HfTaGaC (P-3m1), -0.5% biaxial strain in the (11-20) plane by HSE06 -> computed band gap 0.00 eV
trigonal CaMgNi2P2 (P-3m1, No. 164) by r²SCAN -> ρλ along the c-axis 18.09 10⁻¹⁶ Ω m²
orthorhombic Ag3MoRu3W (Amm2, No. 38), in the WMoRu3Ir3 lattice by r²SCAN -> density of states within about 0.2 eV of the Fermi energy 0.606 states/eV per atom
Mg3NBi (Pm-3m), at 20 GPa by r²SCAN -> frequency of the lowest Γ-point optical mode (negative values denote imaginary frequencies) 185.8 cm-1, orientation-averaged phonon thermal conductivity at room temperature 14.59 W/m·K, isotropic average of the lattice thermal conductivity tensor at room temperature in the absence of isotopic disorder 15.29 W/m·K
trigonal S3SeTiV (P3m1, No. 156) by PBEsol+DMFT -> computed band gap 0.00 eV
rhombohedral HgMgS2 (R3m, No. 160), pressurized to 1 GPa by HSE06 -> computed band gap 1.69 eV
monoclinic Cd2Cs4SSe3 (Cm, No. 8) by r2SCAN+D3(BJ)-ATM -> effective mass of electrons 0.29 m0
orthorhombic MgNiPt2 (Cmmm, No. 65), sheared by +4.5% between the [010] and [100] axes by r2SCAN+SOC -> density of states within about 0.2 eV of the Fermi energy 0.645 states/eV per atom, largest on-site spin moment 0.824 Bohr magnetons, largest absolute orbital contribution to an atom's magnetic moment 0.036 Bohr magnetons
rhombohedral Bi2In7P3Sb2 (R3m, No. 160) by rev-vdW-DF2 (remark: doubtful: it includes the strain energy of another functional's geometry) -> formation enthalpy -0.02 eV/atom
tetragonal CuHfPt2 (P4/mmm, No. 123) by MACE-MPA-0 (machine-learned potential) -> formation enthalpy -0.80 eV/atom
Rb2Li2MgZnSe4 (C222) by r²SCAN -> computed smallest valence-to-conduction band gap at the same k-point 2.889 eV
wurtzite InN (P63mc), +3% shear strain between [1-100] and [0001] by HSE06 -> computed band gap 0.68 eV; vs experiment: unstrained InN (P63mc): band gap = 0.7 eV (photoluminescence)
NH4At (P-43m) by PBEsol -> computed band gap 2.39 eV
B2 CoFe (Pm-3m, No. 221), biaxial ε∥ = -1.2%, (110) plane by MEAM (force field) -> strain-induced change in total energy 4.712 meV/atom, average in-plane stress (tensile positive) -5.533 GPa
rhombohedral HfN3W2 (R32, No. 155) by r²SCAN -> electron-phonon resistivity at 300 K 49.4 μΩ cm
In4Si3GeO14 (R-3m) by MACE-MPA-0 (machine-learned potential) -> isotropic shear modulus μ (Hill approximation) 87.99 GPa, E_Hill 231.6 GPa, highest Γ-point phonon frequency of the simulation cell 815.1 cm-1, mixing energy relative to In2Si2O7 and In2Ge2O7 in the Fd-3m structure -4.219 meV/atom, isotropic Poisson ratio (VRH) 0.316, polycrystalline P-wave velocity 7.234 km/s
trigonal Te (P3_121, No. 152) by HSE06 -> computed band gap 1.01 eV; vs experiment: band gap = 0.33 eV (0 K)
MgCdHgZnO4 (Cm) by mBEEF -> computed smallest valence-to-conduction band gap at the same k-point 0.343 eV
trigonal AlAs2Ga5N4 (P3m1, No. 156) by PET-MAD-S 1.6 (machine-learned potential) -> single-crystal elastic constant C44 59.17 GPa, isotropic Poisson ratio (VRH) 0.301, polycrystalline P-wave velocity 6.058 km/s, aggregate shear-wave velocity VS 3.231 km/s, Debye characteristic temperature from elastic data 441.4 K
orthorhombic ClF3PdRb2 (Amm2, No. 38), in the K2PdF3Cl lattice by r²SCAN -> ⟨dNN⟩ 2.222 Å, ⟨d⟩ from the Rb site to its 6 NNs 2.750 Å
tetragonal HfTi3Zn2 (P4mm, No. 99) by LDA -> formation enthalpy -0.16 eV/atom
rhombohedral AsMg2Pd3 (R-3m, No. 166) by r²SCAN -> frequency of the lowest Γ-point optical mode (negative values denote imaginary frequencies) -57.44 cm-1
trigonal Co2CuTa3 (P-3m1, No. 164) by r²SCAN -> density 14.10 g/cm³, ⟨dNN⟩ 2.545 Å, lattice constant a 4.321 Å, c 5.274 Å, mean radius of the first coordination shell around the tantalum site 2.845 Å
trigonal AlFK2O2 (P-3m1, No. 164), in the K2RhO2F lattice by HSE06 (remark: without LO-TO splitting) -> ω_max(Γ) 612 cm-1